compound & symmetry & system & observed & functional & result \\
\hline
ilmenite cadmium metatitanate & - & at 8 GPa & CdTiO3 (E2_2 (ilmenite type), R-3) at ambient pressure: a = 5.26, c = 14.94 Å; CdTiO3 (ilmenite, R-3) at ambient pressure: density = 5.8 g/cm³ & r²SCAN & a-axis length 5.207 Å; unit cell dimension c 14.57 Å; crystal density 6.063 g/cc; mean nearest-neighbour distance 1.939 Å; shortest Cd–neighbor distance in the first coordination shell 2.191 Å; longest center-to-vertex distance in the Cd coordination polyhedron 2.379 Å \\
ZnGaAlS4 & I-4 & - & - & r²SCAN & a-axis length 5.303 Å; unit cell dimension c 10.38 Å; crystal density 3.302 g/cc; mean nearest-neighbour distance 2.276 Å; shortest S–neighbor distance in the first coordination shell 2.261 Å; longest center-to-vertex distance in the S coordination polyhedron 2.342 Å \\
Al3B3N5Sb & Cm & at 2.5 GPa & - & r2SCAN+D3(BJ) & a-axis length 15.13 Å; b-axis length 2.848 Å; unit cell dimension c 9.583 Å; crystal density 3.216 g/cc; mean nearest-neighbour distance 1.639 Å; shortest Al–neighbor distance in the first coordination shell 1.748 Å \\
Rh2NiAl4 & R-3m, rhombohedral & -1.5% biaxial strain in the (0001) plane & - & r²SCAN & a-axis length 4.080 Å; unit cell dimension c 20.27 Å; crystal density 6.352 g/cc; mean nearest-neighbour distance 2.481 Å; shortest Al–neighbor distance in the first coordination shell 2.436 Å; longest center-to-vertex distance in the Al coordination polyhedron 3.041 Å \\
Ba5YC6 & C2/m, monoclinic & +0.75% uniaxial strain along [010] & - & GGA-PBEsol & a-axis length 6.727 Å; b-axis length 12.17 Å; unit cell dimension c 7.016 Å; crystal density 5.240 g/cc; mean nearest-neighbour distance 2.582 Å; shortest C–neighbor distance in the first coordination shell 2.353 Å \\
MgLa3Ru & Pm-3m & - & - & r²SCAN & a-axis length 5.530 Å; crystal density 5.323 g/cc; mean nearest-neighbour distance 2.994 Å; shortest Mg–neighbor distance in the first coordination shell 3.910 Å; longest center-to-vertex distance in the Mg coordination polyhedron 3.910 Å \\
CoPtSi & P4/nmm, tetragonal & -1.5% uniaxial strain along [001] & - & r²SCAN & a-axis length 3.597 Å; unit cell dimension c 5.817 Å; crystal density 12.45 g/cc; mean nearest-neighbour distance 2.285 Å; shortest Si–neighbor distance in the first coordination shell 2.253 Å; longest center-to-vertex distance in the Si coordination polyhedron 2.653 Å \\
C4H6I2N2Zn & Cmcm, orthorhombic & at 4 GPa & C4H6I2N2Zn (Cmcm): a = 8.705, b = 11.391, c = 10.512 Å (220 K, diffraction, on the paper's own axes) & r2SCAN+D3(BJ) & a-axis length 8.050 Å; b-axis length 10.07 Å; unit cell dimension c 9.995 Å; crystal density 3.290 g/cc; mean nearest-neighbour distance 1.348 Å; shortest I–neighbor distance in the first coordination shell 2.494 Å \\
Hf3VCo4 & P4/mmm, tetragonal & -2% biaxial strain in the (001) plane & - & GGA-PBEsol & a-axis length 3.008 Å; unit cell dimension c 12.53 Å; crystal density 12.04 g/cc; mean nearest-neighbour distance 2.609 Å; shortest V–neighbor distance in the first coordination shell 2.495 Å; longest center-to-vertex distance in the V coordination polyhedron 2.495 Å \\
ordered ZrSe1.5Te0.5 & C2/m, monoclinic & +0.5% uniaxial strain along [010] & - & HSE06+D3 & a-axis length 14.60 Å; b-axis length 3.854 Å; unit cell dimension c 13.21 Å; crystal density 5.487 g/cc; mean nearest-neighbour distance 2.703 Å; shortest Te–neighbor distance in the first coordination shell 2.894 Å \\
CrIr3 & P63/mmc, hexagonal & - & - & GGA-PBEsol & a-axis length 5.379 Å; unit cell dimension c 4.267 Å; crystal density 19.53 g/cc; mean nearest-neighbour distance 2.626 Å; shortest Cr–neighbor distance in the first coordination shell 2.626 Å; longest center-to-vertex distance in the Cr coordination polyhedron 2.690 Å \\
RbVBr3 & P63/mmc, hexagonal & - & a = 7.408, c = 6.28 Å (diffraction) & r²SCAN & a-axis length 7.453 Å; unit cell dimension c 6.451 Å; crystal density 4.024 g/cc; mean nearest-neighbour distance 2.861 Å \\